We ran r2SCAN+D3(BJ) on monoclinic C8H4F2O2 (C2/c) and found that its computed direct gap E_g,dir is 4.233 eV.
When KAg3HgC6N6 (P312) is calculated with GW (G0W0 from HSE06), the computed direct gap E_g,dir is 5.186 eV.
When Cd2Pb4I11Br (Pm) (on the lattice of Sr2Pb4I11Br) is calculated with r2SCAN+rVV10, the computed direct gap E_g,dir is 2.289 eV.
When triclinic Li4Tl2Al2Se3S5 (P1) is calculated with HSE06, the computed direct gap E_g,dir is 2.715 eV.
We ran HSE06+D3 on monoclinic C2H2Cl4 (P21/c) and found that its computed direct gap E_g,dir is 7.021 eV.
When W4TeS7 (R3m) is calculated with HSE06, the computed direct gap E_g,dir is 2.123 eV.
We ran HISS on borazine (BNH2) (P = 0.5 GPa) and found that its computed direct gap E_g,dir is 7.273 eV and its directionally averaged hole effective mass (harmonic mean) is 4.968 m0.
When trigonal lead mercury zinc selenide PbHgZn2Se4 (P3m1) is calculated with revPBE0, the computed direct gap E_g,dir is 2.454 eV.
When rhombohedral barium zinc selenide Ba3ZnSe4 (R-3c) is calculated with DD-PBE0, the computed direct gap E_g,dir is 2.806 eV.
We ran GW (G0W0 from PBEsol) on monoclinic InGaAl8As4P6 (Pm) ((001) in-plane biaxial strain of +1.5%) and found that its computed direct gap E_g,dir is 1.963 eV.
We ran evGW0@r2SCAN on spinel zinc gallate (Fd-3m) and found that its computed direct gap E_g,dir is 5.152 eV.
We ran DD-r2SCANH on NaLiNb2Te4 (P-3m1) and found that its computed direct gap E_g,dir is 1.431 eV.
We ran HSE06+D3 on trigonal ordered GaTe0.5Se0.5 (P-3m1) (P = 2 GPa) and found that its computed direct gap E_g,dir is 0.972 eV. Measurements on GaTe0.5Se0.5 (alloy, monoclinic, C2/m) find a band gap of 1.8 eV (nanostructure, photoluminescence).
We ran rev-vdW-DF2 on C22H12Te4 (P-1) and found that its computed direct gap E_g,dir is 0.926 eV.
When monoclinic Pb4Sn4S2Te5Se (P2/m) is calculated with HSE06, the computed direct gap E_g,dir is 0.359 eV.
We ran HSE06 on Mg4SSe3 (Amm2) (+3.6% biaxial strain in the (001) plane) and found that its computed direct gap E_g,dir is 3.418 eV, its directionally averaged hole effective mass (harmonic mean) is 0.603 m0, its energy difference ΔE with respect to the unstrained lattice is 8.913 meV/atom and its half-trace of the in-plane stress tensor (compression negative) is 1.508 GPa.
We ran rev-vdW-DF2 on HgPbS (P3m1) and found that its computed direct gap E_g,dir is 1.146 eV.
We ran DD-RSH-CAM on trigonal ZnGeF6 (zinc hexafluorogermanate) (P-31c) and found that its computed direct gap E_g,dir is 11.45 eV.
We ran PBEsol on orthorhombic Lu2O3 (lutetium oxide) (Cmcm) and found that its computed direct gap E_g,dir is 2.482 eV. Measurements on Lu2O3 (cubic, Ia-3) find a band gap of 5.8 eV.
When orthorhombic LaYbSe2S (Cmc21) (uniaxial strain ∥ [010]: +1.5%) is calculated with r2SCAN (remark: 4f levels left out), the computed direct gap E_g,dir is 1.364 eV.
When AuAlS2 (I-42d) is calculated with PBE0, the computed direct gap E_g,dir is 2.314 eV.
We ran HSE06+D3(BJ) on monoclinic C12H6Se6 (C2/c) and found that its computed direct gap E_g,dir is 1.676 eV.
When Ge2H12B2N2 (P21/c) is calculated with optB86b-vdW, the computed direct gap E_g,dir is 3.967 eV.
When monoclinic hafnium zirconium tin sulfide HfZrSn2S8 (P2/m) is calculated with optB88-vdW (remark: doubtful: the gap is so narrow that the bands may be crossed or inverted), the computed direct gap E_g,dir is 0.622 eV.